tetragonal PrCu2Ge2 [I4/mmm, #139], neutral V_{Pr} center, supercell size: 25 atoms, reference: pure elements by PBEsol -> formation energy 4.06 eV
trigonal RaPtBiO6 [P312, #149], neutral Pt_{i} center, supercell size: 27 atoms, reference: pure elements by PBEsol -> formation energy 2.75 eV
hexagonal Mg2MnNi3 [P63/mmc, #194] by PET-OMat-S (machine-learned potential) -> bulk modulus K 86 GPa
orthorhombic BaMnF4 [Cmc21, #36] by r²SCAN (remark: not the ground state) -> maximum site-projected spin moment 4.382 μB [measured: ordered moment 4.8 μB (for Mn, neutron diffraction)]
tetragonal CaB2C2(100) slab [I4/mcm, #140], 5.3 Å thick layer by LDA -> ionization potential (IP) 5.02 eV
orthorhombic Ru5AuGa6 [Immm, #71] by HISS -> N(E) within ~0.4 eV of E_F 0.223 states/eV per atom
MgYbGa4 [P-6m2] by HSE12s -> N(E) within ~0.2 eV of E_F 0.167 states/eV per atom
orthorhombic HfP2S6 [Fdd2, #43], Ge_{P} center, site fraction 1/8 by PBEsol -> calculated largest energy gap near the Fermi level 2.099 eV, calculated energy gap between occupied and unoccupied states 0.000 eV
tetragonal MnPd4 [I4/m, #87] by PET-OMat-S (machine-learned potential) (remark: not the ground state) -> modulus of rigidity (Hill average) 47.84 GPa, isotropic Young's modulus in the Voigt–Reuss–Hill (VRH) scheme 127.2 GPa, elastic stiffness coefficient c11 171.7 GPa, elastic stiffness coefficient c12 81.46 GPa, elastic stiffness coefficient c13 111.1 GPa, elastic stiffness coefficient c33 174.7 GPa
orthorhombic CsRbMgMnF6 [Pmmm, #47] by PBEsol+U -> effective mass of electrons 0.44 m₀
La3PdGa3Ge2 [P-62m], (10-10) surface, 12.5 Å film by HSE06 -> N(E) within ~0.2 eV of E_F 0.369 states/eV per atom
InAl2As3 [Cmc21], neutral As vacancy (next to 3 Al and 1 In), 36-atom cell by PBEsol (remark: doubtful) -> net spin magnetic moment per cell 0.482 μB, maximum site-projected spin moment 0.037 μB
Cs2PbSn2Te4 [C2/m], neutral Pb interstitial, 27-atom cell, from the pure elements by r²SCAN -> formation energy 1.30 eV
orthorhombic LaRu2Sb2 [Cmme, #67], Pt_{Ru} center (5-fold site), site fraction 1/12 by vdW-DF-cx (remark: doubtful: it includes the strain energy of another functional's geometry) -> ΔE_sub -1.24 eV
tetragonal Nb3Ir4Zn [P4/mmm, #123], Ru_{Ir} center (next to 4 Ir and 8 Nb), site fraction 1/16 by r²SCAN+rVV10 -> ΔE_sub 0.89 eV
monoclinic YC2 [C2/m, #12], neutral V_{C} center (next to 2 C), 24-atom host supercell, Y-rich regime by PBEsol -> formation energy 1.19 eV
monoclinic Cd4ZnS3Se2 [Cm, #8] by BEEF-vdW (remark: doubtful: it includes the strain energy of another functional's geometry) -> enthalpy of formation -0.67 eV per atom
HfWSi2C4 [P3m1], (11-20) surface, 8.0 Å film by r²SCAN+SOC -> calculated energy gap 0.20 eV
Cu3PSe4 [I-42m], Sb substituting for P, 1 in 5 by HISS -> calculated largest energy gap near the Fermi level 1.573 eV, calculated energy gap between occupied and unoccupied states 1.573 eV [measured: undoped Cu3PSe4 (Pmn21): band gap 1.35 eV (optical band gap)]
monoclinic YS2(001) slab [P21/c, #14], 7.7 Å thick layer by optB86b-vdW -> ionization potential (IP) 6.36 eV
monoclinic CaMg2Zn9(100) slab [C2/m, #12], 8.5 Å thick layer by r²SCAN -> WF 4.22 eV
SrHfO3 [Pnma], In substituting for Hf, 1 in 8 by PBEsol -> calculated largest energy gap near the Fermi level 4.181 eV, calculated energy gap between occupied and unoccupied states 0.000 eV [measured: SrHfO3 (Pnma): band gap 6.1 eV (film, spectroscopic ellipsometry)]
tetragonal Ir2RhCo4Ni [P4/mmm, #123], neutral V_{Ir} center (next to 8 Co and 4 Rh), 32-atom supercell by r²SCAN -> N(E) within ~0.4 eV of E_F 0.936 states/eV per atom, degree of spin polarisation around E_F -50.53 %, net spin magnetic moment per cell 45.48 μB, maximum site-projected spin moment 2.189 μB
tetragonal Sc2Pt9Zn [P4/mmm, #123], neutral V_{Sc} center, supercell size: 24 atoms, reference: pure elements by HSE06 (remark: doubtful: it includes the strain energy of another functional's geometry) -> formation energy 6.19 eV
ScRuIn [I4mm], (110) surface, 9.5 Å film by PET-OMat-S (machine-learned potential) -> surface formation energy 1.24 J/m2
monoclinic Sc4CNSe2 [P2/m, #10], neutral V_{Sc} center (next to 2 C and 1 N), 32-atom supercell by LDA -> N(E) within ~0.4 eV of E_F 0.188 states/eV per atom
trigonal Cd2Hg2SSe3(11-20) slab [P3m1, #156], 6.4 Å thick layer by LDA (remark: doubtful: it includes the strain energy of another functional's geometry) -> surface formation energy 0.40 J/m2
ScAl2B3N6 [Cm], Sn substituting for Al (site 2 of 2), 1 in 6 by PBEsol -> ΔE_sub 5.74 eV
MgZn2O3 [Amm2], Fe substituting for Zn (site 3 of 4), 1 in 8 by MS0 (remark: doubtful: it includes the strain energy of another functional's geometry) -> ΔE_sub 0.57 eV
tetragonal Hf3Ti4N7 [I4mm, #107] by r²SCAN+SOC -> enthalpy of formation -1.89 eV per atom
rhombohedral Pt5Cu3 [R-3m, #166] by EAM (force field) -> modulus of rigidity (Hill average) 61.63 GPa, isotropic Young's modulus in the Voigt–Reuss–Hill (VRH) scheme 169.4 GPa, elastic stiffness coefficient c11 332.1 GPa, elastic stiffness coefficient c12 188.1 GPa, elastic stiffness coefficient c13 161.4 GPa, elastic stiffness coefficient c33 333.2 GPa
TiMoC [R3m], (11-20) surface, 4.5 Å film by MS-PBEl -> N(E) within ~0.2 eV of E_F 0.989 states/eV per atom